Computed values

formula; space group; functional; remark; frequency-pressure slope of the highest phonon mode [cm-1/GPa]; Grüneisen parameter γ_i of the highest-wavenumber mode; lowest mode Grüneisen constant from 50 cm-1 upwards; bulk modulus [GPa]; expt.
lanthanum tin bromide La5Sn3Br; P6_3/mcm, hexagonal; r2SCAN; -; 6.5; 2.10; -1.1; 53; -
hcp Ru; -; r2SCAN; -; 2.1; 2.73; 1.4; 338; bulk modulus 321 GPa
BaGa2Se4; Cccm; r2SCAN+rVV10; -; 4.4; 0.48; -0.3; 32; -
thallium aluminum molybdenum oxide TlAlMo2O8; P-3m1, trigonal; r2SCAN; -; 6.9; 0.24; -0.5; 35; -
barium terbium zinc oxide BaTb2ZnO5; Pnma, orthorhombic; r2SCAN; -; 5.9; 1.36; 0.84; 139; -
beta-C2NiO4; -; r2SCAN+U; -; 2.6; 0.09; -0.25; 57; -
yttrium bismuth oxide Y6BiO12; R-3, rhombohedral; r2SCAN; In frozen waves, with the same functional and other k-points, the mode nearest to the one at 115 cm⁻¹ lies at 126, so that frequency is doubtful; 6.2; 1.49; 0.9; 153; -
FeB-type YNi; Pnma; r2SCAN; -; 2.1; 0.91; 0.6; 81; -
silver cadmium aluminum telluride AgCdAlTe3; Cm, monoclinic; r2SCAN+rVV10; -; 7.9; 1.11; -1.5; 47; -
Ca-In compound CaIn2; P6_3/mmc, hexagonal; r2SCAN; -; 7.0; 1.61; 0.7; 44; -
CuLaOSe; P4/nmm, tetragonal; r2SCAN; -; 3.5; 0.63; 0.63; 81; -
LaNi2Si; R-3m; r2SCAN; -; 5.2; 1.53; 1.17; 109; -
barium palladium sulfide BaPd2S4; P2_1/m, monoclinic; r2SCAN; -; 2.8; 0.30; 0.1; 51; -
N7NaP4; C2/c, monoclinic; r2SCAN; -; 1.0; 0.08; 0.07; 114; -
Ti5P3; P63/mcm; r2SCAN; -; 4.8; 1.73; -1.0; 156; -
calcium tin oxide Ca2Sn3O8; P6_3mc, hexagonal; r2SCAN; -; 5.5; 0.91; -0.6; 108; -
HoBi; Fm-3m; r2SCAN+rVV10; -; 4.0; 2.10; 2.1; 62; -
calcium tantalum oxide CaTa2O6; Pnma, orthorhombic; r2SCAN; -; 3.2; 0.50; 0.21; 140; -
La4Ni3O8; I4/mmm; r2SCAN+U; -; 6.2; 1.69; 0.9; 140; bulk modulus 134 GPa (synchrotron powder XRD in a diamond anvil cell)
L12 FePt3; Pm-3m, cubic; r2SCAN; -; 2.1; 2.78; 2.7; 250; -
ZnAl4As4Se; R3m; r2SCAN; -; 5.3; 1.00; -1.0; 73; -
In2Se4Te; I4/m, tetragonal; r2SCAN+rVV10; -; 4.4; 0.45; -0.5; 25; -
LiAsF6·3H2O; P63mc; r2SCAN+rVV10; -; 9.0; 0.05; -1.28; 23; -
La-Pd-Ga compound LaPdGa6; P4/mmm, tetragonal; r2SCAN; -; 4.9; 1.70; 1.0; 87; -